[PBEsol+SOC] Fe2P2O7 (C2/m): maximum local spin moment = 3.609 Bohr magnetons, maximum on-site orbital magnetic moment (absolute value) = 0.039 Bohr magnetons
[HISS] BaNi2Sn2O7 (I4/mmm) (remark: not the ground state): maximum local spin moment = 1.778 Bohr magnetons
[DFT-HSE06] MgCoF4 (Cmmm), oxygen replacing fluorine (next to 1 Co and 2 Mg), under +1% of biaxial strain in the (001) plane ({001} on the underlying tetragonal axes), 6.25% O (remark: doubtful: the result may have an error that comes from the set-up or the analysis): maximum local spin moment = 2.874 Bohr magnetons
[HISS] NiTeO2 (R-3m): maximum local spin moment = 1.756 Bohr magnetons
[GAM] Ru2CoNi2Al5 (P4/mmm), molybdenum replacing ruthenium, 1 in 8 (remark: doubtful): maximum local spin moment = 0.644 Bohr magnetons
[DFT-HSE06] ScCrO4 (I41/amd), (110) surface, 4.8 Å film: maximum local spin moment = 0.860 Bohr magnetons
[DFT-r2SCAN] (010)-oriented dicalcium manganate surface (Pbam), 9.2 Å film: maximum local spin moment = 2.682 Bohr magnetons
[HISS] (001)-oriented MgV4S8 surface (F-43m), 9.7 Å film (remark: doubtful: the cells may be in different spin or electronic states, so their differences needn't come from the stated change): maximum local spin moment = 1.718 Bohr magnetons
[DFT-r2SCAN] (100)-oriented CsVSSe2 surface (P-1), 10.9 Å film: maximum local spin moment = 1.375 Bohr magnetons
[BEEF-vdW] Ba2CoReO6 (Fm-3m) (remark: not the ground state): maximum local spin moment = 2.294 Bohr magnetons
[LDA+U] cesium nickel fluoride (R3m): maximum local spin moment = 1.744 Bohr magnetons; vs experiment: CsNiF3 (P63/mmc): ordered moment 2.26 μB (for Ni, neutron diffraction)
[rVV10] AgCN4H4 (P-1), neutral hydrogen self-interstitial, 40-atom cell (remark: doubtful: differences from other cells or methods may come from unequal k-meshes, smearings or other settings): maximum local spin moment = 0.200 Bohr magnetons
[DFT-PBEsol] (11-20)-oriented BaV2F6 surface (P-31m), 11.0 Å film (remark: not the ground state): maximum local spin moment = 2.343 Bohr magnetons
[r²SCAN+D3(BJ)] BaRhBiO6 (P312): maximum local spin moment = 0.980 Bohr magnetons
[SOGGA] LaFAt2 (R3m), tellurium replacing astatine (site 1 of 2), 1 in 14 (remark: doubtful: differences from other cells or methods may come from unequal k-meshes, smearings or other settings): maximum local spin moment = 0.286 Bohr magnetons
[DFT-r2SCAN] (11-20)-oriented TlMnAsI6 surface (P312), 11.0 Å film: maximum local spin moment = 4.415 Bohr magnetons
[DFT-PBEsol] wolframite-type gallium tantalate (P2/c), lutetium replacing tantalum, 1 in 8: maximum local spin moment = 0.241 Bohr magnetons
[r²SCAN-L] GdH2O2Cl (P21/m): maximum local spin moment = 6.757 Bohr magnetons
[DFT-HSE06] (11-20)-oriented AcCuTeO6 surface (P312), 10.4 Å film: maximum local spin moment = 1.094 Bohr magnetons
[DFT-PBEsol] LiSc2NbO6 (R3), tungsten replacing niobium, 1 in 4 (remark: doubtful: differences from other cells or methods may come from unequal k-meshes, smearings or other settings): maximum local spin moment = 0.332 Bohr magnetons
[PBEsol+SOC] Fr2Na3Br5 (C2/m), neutral hydrogen interstitial, 30-atom cell (remark: doubtful: differences from other cells or methods may come from unequal k-meshes, smearings or other settings): maximum local spin moment = 0.308 Bohr magnetons
[DFT-PBEsol] bixbyite scandium oxide, tungsten replacing scandium (site 1 of 2), 1 in 16 (remark: doubtful): maximum local spin moment = 1.481 Bohr magnetons
[vdW-DF-cx] Cs4RhO4 (C2/m): maximum local spin moment = 1.488 Bohr magnetons
[SCAN+rVV10] Cs2MgCrH6 (P-3m1): maximum local spin moment = 1.987 Bohr magnetons